DFT results

When α-magnesium (+2.25% axial strain in the [11-20] direction) is calculated with LAK, the lowest Γ-point phonon frequency excluding acoustic modes (imaginary reported as negative) is 132.6 cm⁻¹.
We ran DFT (PBEsol) on Fe7Co in P2/m, #10 (-3% axial strain in the [010] direction) (remark: doubtful) and found that its E_strained − E_unstrained is 7.617 meV per atom.
We ran DFT (PBEsol) on Pb3Si5C4 in P3m1, #156 (12 GPa) and found that its ΔV/V0 is -10.06 %.
We ran PET-OMAD-S (machine-learned potential) on Sr2Pt5Mg5 in Amm2, #38 and found that its modulus of rigidity (Hill average) is 33.74 GPa and its Young's modulus (Voigt–Reuss–Hill average) is 88.35 GPa.
We ran DFT (PBEsol) on OsTcO6 in P4/mmm, #123 (8 GPa) and found that its V/N is 13 Å³/atom.
We ran PET-OMat-S (machine-learned potential) on In2Te5 (diindium pentatelluride) in I4/m, #87 and found that its V/N is 37 Å³/atom. In the lab, In2Te5 (C2/c) shows a volume of 35.19 Å³/atom (diffraction).
When GeBi2Te4 in I-4m2, #119 is calculated with PET-OMAD-S (machine-learned potential), the lowest Γ-point phonon frequency excluding acoustic modes (imaginary reported as negative) is -86.26 cm⁻¹.
We ran DFT (PBE) on KBiHf2O6 in Amm2, #38 (ε_biax = +0.8% in the (001) plane) and found that its calculated band gap is 3.4 eV.